formula & space group & case & experimental value & theory & remark & result \\
\hline
TaMo2 & Fd-3m & - & - & HSE06 & - & bulk modulus B$_{0}$ 256 GPa \\
Ag$_{2}$V$_{3}$ & I4/mmm, No. 139 & - & - & r2SCAN & - & calculated bandgap 0.0 eV \\
NpSn3 & P4/mmm & +1.5% biaxial strain in the (100) plane & unstrained NpSn3 (Pm-3m): band gap = 0 eV (a metal, no gap) & HISS & - & calculated bandgap 0.0 eV \\
Co$_{3}$V & P6$_{3}$/mmc, No. 194 & -3% biaxial strain in the (10-10) plane, other dimensions held & - & r2SCAN & - & calculated bandgap 0.0 eV \\
GaYF$_{6}$ & Fm-3m, No. 225 & - & - & HSE06 & - & a-axis length 8.126 Å; density 3.375 g/cm3; mean NN distance 1.929 Å \\
CdLi$_{2}$GeSe$_{2}$Te$_{2}$ & Ama2, No. 40 & - & - & SCAN+rVV10 & doubtful: it includes the strain energy of another functional's geometry & relative energy E$_{rel}$ (reference: Fmm2 ordering) 106.9 meV/atom \\
C$_{4}$Cl$_{4}$S$_{3}$ & P-1, No. 2 & - & - & r2SCAN+rVV10 & - & electron effective mass m* 2.03 m₀ \\
Cu$_{2}$Ti & Cmcm, No. 63 & +1.5% uniaxial strain along [001], other dimensions held & - & EAM (force field) & doubtful: it relaxed to a cell whose proportions differ from the given one's by over 8% & strain energy 1.905 meV/atom; uniaxial tensile stress (negative in compression) 2.821 GPa \\
SrCaO2 & R-3m & +2% biaxial strain in the (0001) plane & - & r2SCAN & - & electron effective mass m* 0.55 m₀ \\
GaOBr & Pmmn & - & - & HLE17 & - & electron effective mass m* 0.36 m₀ \\
NaAg3HfO4 & P-43m & - & - & MACE-MPA-0 (machine-learned potential) & - & lowest zone-center optical phonon frequency (negative if imaginary) -54.15 cm^-1 \\
Al$_{3}$PtNi$_{2}$ & P3m1, No. 156 & - & - & EAM (force field) & doubtful: it relaxed to a cell whose proportions differ from the given one's by over 8% & average volume per atom 14 Å³/atom \\